{"compound": "Ba2LaNbO6", "space_group": "Fm-3m", "system": "on the lattice of Ba2YNbO6", "method": "PBE", "Voigt–Reuss–Hill shear modulus [GPa]": 63.86, "VRH Young's modulus [GPa]": 170.6, "second-order elastic constant C11 [GPa]": 333.4, "second-order elastic constant C12 [GPa]": 92.99, "second-order elastic constant C44 [GPa]": 40.62}
{"compound": "Ba1 O9 Sr2 Ti3", "space_group": "P3̄m1", "method": "SevenNet-l3i5 (machine-learned potential)", "Voigt–Reuss–Hill shear modulus [GPa]": 98.81, "VRH Young's modulus [GPa]": 246.9, "second-order elastic constant C11 [GPa]": 299.4, "second-order elastic constant C12 [GPa]": 99.05, "second-order elastic constant C13 [GPa]": 95.58, "second-order elastic constant C33 [GPa]": 299.9}
{"compound": "2H-WSSe", "space_group": "P6₃mc", "method": "GFN1-xTB (tight binding)", "Voigt–Reuss–Hill shear modulus [GPa]": 39.60, "VRH Young's modulus [GPa]": 97.42, "second-order elastic constant C11 [GPa]": 195.0, "second-order elastic constant C12 [GPa]": 28.96, "second-order elastic constant C13 [GPa]": 12.09}
{"compound": "Al2 Bi1 O6 Ti1", "space_group": "R3", "method": "CHGNet 0.3.0 (machine-learned potential)", "Voigt–Reuss–Hill shear modulus [GPa]": 44.81, "VRH Young's modulus [GPa]": 117.8, "second-order elastic constant C11 [GPa]": 178.2, "second-order elastic constant C12 [GPa]": 85.96, "second-order elastic constant C13 [GPa]": 60.50, "second-order elastic constant C33 [GPa]": 183.9}
{"compound": "titanium orthosilicate (TiSiO₄)", "space_group": "F4̄3m", "method": "SevenNet-0 (machine-learned potential)", "Voigt–Reuss–Hill shear modulus [GPa]": 24.45, "VRH Young's modulus [GPa]": 68.61, "second-order elastic constant C11 [GPa]": 139.1, "second-order elastic constant C12 [GPa]": 106.9, "second-order elastic constant C44 [GPa]": 32.38, "ν (Hill average)": 0.403}
{"compound": "Ba1 Ga1 Pt1 Zn1", "space_group": "R3m", "method": "PET-OMAD-S (machine-learned potential)", "Voigt–Reuss–Hill shear modulus [GPa]": 20.37, "VRH Young's modulus [GPa]": 54.47, "second-order elastic constant C11 [GPa]": 118.2, "second-order elastic constant C12 [GPa]": 64.45, "second-order elastic constant C13 [GPa]": 20.84, "second-order elastic constant C33 [GPa]": 78.83}
{"compound": "CdSnSb2", "space_group": "R3m", "method": "PET-OMAD-S (machine-learned potential)", "Voigt–Reuss–Hill shear modulus [GPa]": 13.95, "VRH Young's modulus [GPa]": 37.60, "second-order elastic constant C11 [GPa]": 65.98, "second-order elastic constant C12 [GPa]": 39.43, "second-order elastic constant C13 [GPa]": 25.01, "second-order elastic constant C33 [GPa]": 62.52}
{"compound": "body-centered tetragonal carbon", "method": "r2SCAN", "Voigt–Reuss–Hill shear modulus [GPa]": 444.9, "VRH Young's modulus [GPa]": 986.7, "second-order elastic constant C11 [GPa]": 977.1, "second-order elastic constant C12 [GPa]": 179.3, "second-order elastic constant C13 [GPa]": 55.33, "measured": "C (Fd-3m): Young's modulus = 1140 GPa (single crystal, GHz ultrasonic interferometry); C (diamond, Fd-3m): shear modulus = 540 GPa"}